Simulation summary

| crystal | space group | expt. | theory | remark | net magnetic moment per formula unit [μB] | largest atomic moment [μB] |
|---|---|---|---|---|---|---|
| NiBr2 | R-3m | ordered moment 2 μB (for Ni) | optB88-vdW//rev-vdW-DF2 | open d shells are described poorly without a U; only collinear orders in a small cell were searched | 0.00 | 1.37 |
| VO3 | C2/m | - | r²SCAN+rVV10//rev-vdW-DF2 | has imaginary modes; open d shells are described poorly without a U; only collinear orders in a small cell were searched | 0.50 | 0.99 |
| rutile-type RuO2 | - | - | r²SCAN+rVV10//rev-vdW-DF2 | open d shells are described poorly without a U; only collinear orders in a small cell were searched | 0.00 | 0.99 |
| B13N2 | R-3m | - | optB88-vdW//rev-vdW-DF2 | has imaginary modes; only collinear orders in a small cell were searched | 0.97 | 0.40 |
| IrF4 | Fdd2 | - | rev-vdW-DF2 | open d shells are described poorly without a U; only collinear orders in a small cell were searched | 1 | 0.65 |
| Ti7O13 | P-1 | - | optB88-vdW//rev-vdW-DF2 | has imaginary modes; open d shells are described poorly without a U; a lower electronic state may exist; only collinear orders in a small cell were searched | 1.02 | 0.27 |
| MoOCl3 | P21/c | - | optB88-vdW//rev-vdW-DF2 | has imaginary modes; open d shells are described poorly without a U; only collinear orders in a small cell were searched | 0.00 | 0.78 |
| PtF5 | P21/c | - | r²SCAN+rVV10//rev-vdW-DF2 | open d shells are described poorly without a U; only collinear orders in a small cell were searched | 1 | 0.45 |
| Sc7Cl10 | C2/m | - | rev-vdW-DF2 | has imaginary modes; open d shells are described poorly without a U; only collinear orders in a small cell were searched | 0.10 | 0.10 |
| BiI3-type VBr3 | - | - | optB88-vdW//rev-vdW-DF2 | open d shells are described poorly without a U; only collinear orders in a small cell were searched | 2 | 1.95 |
| C15 HfZn2 | Fd-3m | - | r²SCAN+rVV10//rev-vdW-DF2 | only collinear orders in a small cell were searched | 1.04 | 0.88 |
| PdF3 | R-3c | PdF3 (R-3): ordered moment 1.75 μB (powder, for Pd, neutron diffraction) | r²SCAN+rVV10//rev-vdW-DF2 | open d shells are described poorly without a U; only collinear orders in a small cell were searched | 1 | 0.77 |
| gamma′-Ni3Al | Pm-3m | ordered moment 0.075 μB (cubic Cu3Au type (L1_2), for Ni, magnetisation) | optB88-vdW//rev-vdW-DF2 | only collinear orders in a small cell were searched | 0.70 | 0.24 |
| MoF3 | R-3c | ordered moment 3 μB (rhombohedral VF3 type, for Mo, approximate, neutron diffraction) | RPBE//rev-vdW-DF2 | has imaginary modes; open d shells are described poorly without a U; only collinear orders in a small cell were searched | 0.00 | 2.41 |
| Ti7Br16 | Pnnm | - | rev-vdW-DF2 | has imaginary modes; open d shells are described poorly without a U; only collinear orders in a small cell were searched | 0.00 | 1.39 |